Q: What does DFT (PBEsol) give for PtCu<sub>3</sub> (C2/m, monoclinic) ([100]–[010] shear strain: +4.5%)?
A: The mean nearest-neighbour distance is 2.504 Å, the minimum first-shell distance around Pt is 2.556 Å and the longest center-to-vertex distance in the Pt coordination polyhedron is 2.720 Å.

Q: What does DFT-LDA give for YGaN<sub>2</sub> (Pmc2<sub>1</sub>, orthorhombic)?
A: The calculated band gap is 1.26 eV.

Q: What does DFT (PBEsol) give for ZrNi4As2 (P42/mnm)?
A: The cell volume per atom is 13.0 Å³/atom.

Task: estimate the DFT-LDA result for Sc<sub>2</sub>In<sub>3</sub>GaN<sub>6</sub> (Cm, monoclinic).
Answer: m<sub>e</sub>* 0.21 m₀

Q: What does DFT (PBE) give for Bi<sub>8</sub>Se<sub>3</sub>S (P3m1, trigonal)?
A: The unit cell dimension a is 4.229 Å, the c is 24.35 Å, the theoretical density is 8.547 g cm⁻³, the mean nearest-neighbour distance is 3.027 Å, the minimum first-shell distance around S is 2.912 Å and the longest center-to-vertex distance in the S coordination polyhedron is 3.247 Å.

Q: What does r2SCAN meta-GGA give for IrAgCu<sub>2</sub> (P2/m, monoclinic) (remark: doubtful: it includes the strain energy of another functional's geometry)?
A: The E<sub>form</sub> is 0.24 eV atom⁻¹.

Q: What does PBE+rVV10L give for SnSi<sub>5</sub> (P3m1, trigonal) (remark: doubtful)?
A: The G<sub>H</sub> is 43.76 GPa, the polycrystalline Young's modulus (Hill) is 110.1 GPa, the C<sub>11</sub> is 135.1 GPa, the C<sub>12</sub> is 49.14 GPa, the C<sub>13</sub> is 37.83 GPa and the C<sub>33</sub> is 163.9 GPa.

Q: What does r2SCAN meta-GGA give for ScPt (Pm-3m, cubic) (lattice parameters set to ScRu values)?
A: The ⟨v<sub>F</sub>⟩ is 8.515 10⁵ m/s.

Q: What does SevenNet-l3i5 (machine-learned potential) give for Ag<sub>4</sub>TeO<sub>5</sub> (P-1, triclinic) (biaxially strained by +2% in the (010) plane)?
A: The E<sub>strain</sub> is 2.465 meV/atom and the half-trace of the in-plane stress tensor (compression negative) is 1.292 GPa.

Q: What does PBE+D3 give for CuPt-ordered In2PAs (R3m) (remark: without LO-TO splitting)?
A: The highest optical phonon frequency at Γ is 299 cm^-1.

Q: What does PBE+D4+U give for AuBiO2 (P4mm) (remark: doubtful)?
A: The density of electronic states g(E) within roughly 0.2 eV on either side of the Fermi level is 0.140 states/eV per atom.

Q: What does SevenNet-l3i5+D3(BJ) (machine-learned potential) give for orthorhombic La<sub>2</sub>Ti<sub>2</sub>O<sub>7</sub> (Cmc2<sub>1</sub>, orthorhombic) ((010) in-plane biaxial strain of -1.5%, no out-of-plane cell relaxation)?
A: The lowest zone-centre optic mode frequency (negative when imaginary) is 40.23 cm^-1.

Q: What does GFN1-xTB (tight binding) give for GeSi<sub>2</sub> (Cm, monoclinic) (+1.5% strain along [001], no Poisson relaxation) (remark: doubtful: the gap is so narrow that the bands may be inverted)?
A: The m<sub>e</sub>* is 0.32 m₀.

Task: estimate the PET-MAD-S 1.6+D3(BJ) (machine-learned potential) result for In<sub>2</sub>Ga<sub>2</sub>S<sub>3</sub>Se (P3m1, trigonal).
Answer: bulk modulus B<sub>0</sub> 34 GPa

Task: estimate the PBE+D3(BJ) result for ZnGeN<sub>2</sub> (P-6m2, hexagonal) (lattice parameters set to ZnSiN<sub>2</sub> values).
Answer: density of electronic states g(E) within roughly 0.2 eV on either side of the Fermi level 0.273 states/eV per atom and ⟨v<sub>F</sub>⟩ 4.286 10⁵ m/s

Q: What does DFT (PBE) give for Ti<sub>2</sub>RuAl<sub>3</sub> (I-4m2, tetragonal) ((001) in-plane biaxial strain of +2.4%, no out-of-plane cell relaxation)?
A: The density of electronic states g(E) within roughly 0.4 eV on either side of the Fermi level is 0.556 states/eV per atom, the E<sub>strain</sub> is 14.41 meV/atom and the half-trace of the in-plane stress tensor (compression negative) is 5.854 GPa.

Q: What does DFT-LDA give for PbSnSSe (P4/mmm) (+2% uniaxial strain along [110])?
A: The average Poisson strain is -0.169 %.

Task: estimate the r2SCAN meta-GGA result for Ni<sub>3</sub>Al<sub>2</sub>O<sub>6</sub> (Pnnm, orthorhombic).
Answer: maximum spin magnetic moment on a single atom 1.670 Bohr magnetons

Q: What does DFT (PBE) give for VAlSe<sub>3</sub> (R32, rhombohedral) (remark: doubtful: it includes the strain energy of another functional's geometry)?
A: The E<sub>form</sub> is -0.70 eV atom⁻¹.

Task: estimate the DFT (PBEsol) result for a two-dimensional structure of CrI<sub>3</sub> (+3% in-plane biaxial strain).
Answer: E<sub>vac</sub> − E<sub>VBM</sub> 5.77 eV

Q: What does r2SCAN+D3(BJ) give for Ga8Te3Se3S2 (Pm)?
A: The mean nearest-neighbour distance is 2.450 Å, the unit cell dimension a is 6.628 Å, the lattice constant b is 3.842 Å, the c is 16.29 Å, the angle β between the conventional lattice vectors a and c is 90.73 deg and the average of the 4 shortest interatomic distances from the Ga site is 2.487 Å.

Task: estimate the r2SCAN meta-GGA result for BaSrZr<sub>2</sub>O<sub>6</sub> (Imm2, orthorhombic) (remark: doubtful: it includes the strain energy of another functional's geometry).
Answer: E<sub>form</sub> -3.63 eV atom⁻¹

Experiment gives unstrained HfO2 (monoclinic, P21/c) a smallest direct gap of 5.61 eV (powder, 300 K, diffuse reflectance).
Task: estimate the HSE06@PBE result for HfO2 (P42/nmc) (-3% biaxial strain in the (110) plane).
Answer: calculated lowest direct band-gap energy E<sub>dir</sub> 6.311 eV

Task: estimate the r2SCAN meta-GGA result for ZnNi<sub>2</sub>O<sub>4</sub> (I4<sub>1</sub>/a, tetragonal).
Answer: magnetic moment per atom 0.29 μB per atom